Calculated properties

Formula & Space group & System & Functional & Remark & Result & experiment \\
\hline
Mg2BiN & R-3m & (11-20) surface, 9.9 Å film & r2SCAN+D4 & doubtful: it includes the strain energy of another functional's geometry & γ$_{surf}$ 1.2 J m⁻² & - \\
YScAg4 & Cmmm & (100) surface, 10.2 Å film & HSE06 hybrid DFT & - & work function Φ 3.8 eV & - \\
Pt$_2$Bi$_3$Te & P$\bar{3}$ & palladium incorporated on the platinum sublattice (next to 6 Bi), 1 in 12 & DFT (PBEsol) & doubtful & DOS near E$_F$ (about ±0.4 eV) 0.461 states/eV per atom & - \\
Ti$_4$AuInC$_2$(11$\bar{2}$0) & P$\bar{6}$m2 & 4.6 Å film & DFT (PBEsol) & - & work function Φ 3.8 eV & - \\
ordered PdIn$_{0.75}$Al$_{0.25}$ & R3 & cadmium incorporated on the indium sublattice, 1 in 12 & r2SCAN meta-GGA & - & DOS near E$_F$ (about ±0.4 eV) 0.332 states/eV per atom & - \\
Hf$_3$Ti$_3$GeSi$_2$(10$\bar{1}$0) & P$\bar{6}$2m & 18.1 Å film & r2SCAN meta-GGA & - & DOS near E$_F$ (about ±0.2 eV) 0.713 states/eV per atom & - \\
SnTiO3 & P-1 & Bi substituting for Sn, 1 in 6 & LDA+U & - & calculated largest gap near E$_F$ 1.602 eV; calculated highest occupied to lowest unoccupied eigenvalue gap 0.403 eV & undoped SnTiO3 (R-3): band gap = 1.82 eV (powder, diffuse reflectance) \\
Sr$_5$CaO$_6$ & C2/m & - & r2SCAN meta-GGA & doubtful & average electron effective mass 0.52 mₑ & - \\
TiCoPtGa & R3m & - & DFT (PBEsol) & doubtful: the average over energy may be far from the value at the Fermi level itself, and can even change the other way & DOS near E$_F$ (about ±0.4 eV) 0.518 states/eV per atom & - \\
Mg$_4$NiAu$_2$ & R$\bar{3}$m & neutral gold antisite on the magnesium site (7-fold site), 28-atom cell & r2SCAN meta-GGA & - & average nearest-neighbor outward relaxation at the defect site 0.023 Å; largest atomic shift in the host crystal 0.086 Å & - \\
LiSrZnF$_6$(11$\bar{2}$0) & P312 & 7.7 Å film & HSE06 hybrid DFT & - & work function Φ 9.5 eV & - \\
Cs$_2$TaClBr$_5$ & I4mm & niobium incorporated on the tantalum sublattice, 1 in 4 & HLE17 & - & DOS near E$_F$ (about ±0.4 eV) 0.876 states/eV per atom & - \\
PoHgSe$_2$ & C2/m & two-dimensional (2D) nanosheet, 2 layers & HSE06+D3 & - & ionization potential (IP) 5.2 eV & - \\
Rh3CuGa4 & I4/mmm & (100) surface, 4.0 Å film & r2SCAN meta-GGA & - & work function Φ 4.7 eV & - \\
Pt$_3$Cu$_4$(11$\bar{2}$0) & R3m & 5.3 Å film & r2SCAN meta-GGA & - & DOS near E$_F$ (about ±0.2 eV) 0.738 states/eV per atom & - \\
L12 AgCu$_3$(111) & Pm$\bar{3}$m & 8.6 Å film & rev-vdW-DF2 & doubtful: it includes the strain energy of another functional's geometry & γ$_{surf}$ 1.3 J m⁻² & - \\
SrCaAs$_2$P$_4$ & P1 & - & HSE06 hybrid DFT & - & shear modulus (VRH average) 28.64 GPa; Young's modulus (Voigt–Reuss–Hill average) 71.95 GPa; CaAsP$_2$–SrAsP$_2$ mixing energy (P$\bar{1}$ endmembers as reference) 6.589 meV atom⁻¹; Poisson's ratio ν$_H$ in the Hill approximation 0.256; polycrystalline longitudinal elastic wave velocity v$_l$ 4.860 km s⁻¹; S-wave velocity of the polycrystalline material 2.783 km s⁻¹ & - \\
NaAg$_3$ZrSe$_2$S$_2$ & Cmm2 & - & MACE-MPA-0 (machine-learned potential) & - & shear modulus (VRH average) 12.14 GPa; Young's modulus (Voigt–Reuss–Hill average) 32.24 GPa; frequency of the highest optical mode at Γ in the computed cell 340.7 cm^-1; NaAg$_3$ZrSe$_4$–NaAg$_3$ZrS$_4$ mixing energy (P$\bar{4}$3m endmembers as reference) -1.665 meV atom⁻¹; Poisson's ratio ν$_H$ in the Hill approximation 0.328; polycrystalline longitudinal elastic wave velocity v$_l$ 3.259 km s⁻¹ & - \\
CaRuSn & - & (100)-oriented film, about 9 Å thick (on the ordered crystal's own axes), with Sr for the outermost Ca & HSE06 hybrid DFT & - & calculated electronic band gap 0.0 eV & - \\
AgSn4Se5 & I4/m & (110) surface, 13.0 Å film & r2SCAN+SOC & - & calculated electronic band gap 0.0 eV & - \\
WMoS$_2$Te$_2$ & P$\bar{3}$m1 & bromine incorporated on the tellurium sublattice (site 2 of 2), 25% Br & r2SCAN+rVV10 & - & length of lattice vector a 3.302 Å; cell length c 26.91 Å; average distance from the dopant site to its 3 nearest neighbors 2.687 Å; lattice volume change on a per-atom basis -1.782 % & - \\
HgZn$_2$S$_3$(11$\bar{2}$0) & R3m & 3.9 Å film & HSE06 hybrid DFT & - & γ$_{surf}$ 0.2 J m⁻² & - \\
NiRhF$_6$ & R$\bar{3}$ & magnesium incorporated on the nickel sublattice, 1 in 4 & r2SCAN+rVV10 & - & net spin magnetisation per cell 10 μB; largest single-site spin moment (m$_{max}$) 1.807 μB & - \\
K$_4$Ta$_3$NbO$_{12}$ & Im$\bar{3}$m & tungsten incorporated on the tantalum sublattice, 1 in 6 & vdW-DF-cx & - & calculated largest gap near E$_F$ 1.551 eV; calculated highest occupied to lowest unoccupied eigenvalue gap 0.000 eV & - \\